Computed values

According to PBE+D3(BJ), Ta2O5 (P21/m) has a lowest Γ-point phonon frequency excluding acoustic modes (imaginary reported as negative) of 71.92 cm^-1. According to optB88-vdW, GeSSe (P3m1) has an average volume per atom of 22 Å³/atom. According to GGA-PBE, V2Rh3Sn2As (Pbam) has a lattice constant a of 5.553 Å, a lattice parameter b of 10.52 Å and a unit-cell parameter c of 4.379 Å. At the GGA-PBEsol level, ordered Sr0.5Ca0.5F2 (P4/mmm) shows an average volume per atom of 15 Å³/atom. According to GW (G0W0 from PBE), HfZrO4 (P-4m2) (-2.25% biaxial strain in the (001) plane, other dimensions held) has a calculated minimum direct band gap of 6.087 eV. At the GGA-PBE level, ZrVSiGe (Pmm2) ((001) in-plane biaxial strain of -2.4%) shows an average volume per atom of 16 Å³/atom. According to PBE+D3, Ga4TeSe2S (R3m) ((0001) in-plane biaxial strain of +2.4%) has a calculated minimum direct band gap of 0.267 eV. According to PBE+D3(BJ), Bi2Te3 (R-3m) ((0001) in-plane biaxial strain of +1.5%) has an average volume per atom of 34 Å³/atom. When unstrained Bi2Te3 (R-3m) is measured, the volume is 33.95 Å³/atom (diffraction). According to GGA-PBEsol, ordered ZnSe0.5Te0.5 (P3m1) has a lowest Γ-point phonon frequency excluding acoustic modes (imaginary reported as negative) of 43.92 cm^-1. According to GGA-PBEsol, Nb2O5 (Pmm2) has a longest center-to-vertex distance in the Nb coordination polyhedron of 2.287 Å. At the GW (G0W0 from PBE) level, Pb2HfTiO6 (Imm2) shows a calculated minimum direct band gap of 4.142 eV. At the GGA-PBEsol level, ordered Cd0.25Zn0.75O (P3m1) (uniaxial [0001] strain of +1.5%) shows a lowest Γ-point phonon frequency excluding acoustic modes (imaginary reported as negative) of 44.61 cm^-1. According to r2SCAN meta-GGA, ordered Ga0.5Al1.5O3 (R3) ((0001) in-plane biaxial strain of +2.4%) has a calculated bandgap of 4.7 eV. Experimentally, Ga0.5Al1.5O3 (alloy, R-3c) has a band gap of 7.88 eV (film, XPS energy-loss onset). At the MACE-MPA-0+D3(BJ) (machine-learned potential) level, AgInSTe (C2) (C2 order) shows a ΔE_f of -0.3 eV/atom. At the MACE-MPA-0 (machine-learned potential) level, 4H-SiC (uniaxial [1-100] strain of +2.4%) shows a lowest Γ-point phonon frequency excluding acoustic modes (imaginary reported as negative) of 185.7 cm^-1. At the SevenNet-0 (machine-learned potential) level, PtAuSn8 (C222) (remark: without LO-TO splitting) shows a maximum zone-center phonon frequency (no LO-TO splitting) of 134 cm^-1.